Computed values

LaCu5 (F-43m, cubic) / BEEF-vdW / formation enthalpy -0.1 eV/atom [experiment: LaCu5 (P6/mmm): formation enthalpy -75.7 kJ/mol (298 K)]
Zn4S3Te (R3m, rhombohedral), at a pressure of 6 GPa / PBE0 / computed minimum direct band gap 2.013 eV
Pd3Ni3Ag2AuGa6 (R3, rhombohedral) / PET-OMat-S (machine-learned potential) (remark: without LO-TO splitting) / maximum zone-center phonon frequency (no LO-TO splitting) 271 cm-1
Ca2MnO3 (Immm, orthorhombic) / r2SCAN / photon energy at which the absorption coefficient reaches 10 μm⁻¹ 4.498 eV / reflectance R at λ = 589 nm 11.94 % / index of refraction at 589 nm 2.056 / imaginary part of the refractive index at 589 nm 0.000 / index of refraction at 193 nm 2.247 / imaginary part of the refractive index at 193 nm 0.769
Mg6Rh2Pt (P-3m1, trigonal), (0001) plane strained biaxially by +1% / r2SCAN / atomic volume 17 Å³/atom
Lu2AsTe (P6_3/mmc, hexagonal) / r2SCAN (remark: without LO-TO splitting) / maximum zone-center phonon frequency (no LO-TO splitting) 204 cm-1
AlTaO4 (Cmcm, orthorhombic) / BLYP / computed band gap E_g 4.0 eV
Mg2Cd5S7 (R3m, rhombohedral) / r2SCAN / volumetric mass density 4.023 g/cm3 / ⟨d_NN⟩ 2.502 Å / a-axis lattice constant 4.114 Å / c-axis lattice parameter 70.53 Å / average distance from the S site to its 4 nearest neighbors 2.520 Å
K4Ta3NbO12 (Im-3m, cubic), (111) plane strained biaxially by +2% / PBEsol / atomic volume 13 Å³/atom
CO2 (P4_2/mnm, tetragonal), at a pressure of 4 GPa / PBEsol+D3(BJ) / atomic volume 11 Å³/atom [experiment: CO2 (Pa-3) at ambient pressure: volume 14.82 Å³/atom (150 K, diffraction)]
Nb4W2Si3Ge (Cm, monoclinic) / PBEsol / formation enthalpy -0.5 eV/atom
Ga2AlAs3 (Cm) / PBEsol+D3 / electron effective mass m* 0.05 m_e
LiNbO3 (R3m, rhombohedral) / mBEEF / atomic volume 12 Å³/atom [experiment: LiNbO3 (R3c): volume 10.62 Å³/atom (300 K, diffraction)]
La2ScAlO6 (I4/m, tetragonal) / PBEsol / electron effective mass m* 0.68 m_e
Ta3Cr2Mo4 (P-3m1), +1.5% uniaxial strain along [1-100] / r2SCAN / a-axis lattice constant 4.492 Å / c-axis lattice parameter 8.077 Å / volumetric mass density 12.25 g/cm3 / ⟨d_NN⟩ 2.654 Å / minimum first-shell distance around Ta 2.674 Å / maximum distance from Ta to its first-shell neighbors 2.776 Å
Ag4In3SbO4S4 (I4mm) / SevenNet-0 (machine-learned potential) / atomic volume 17 Å³/atom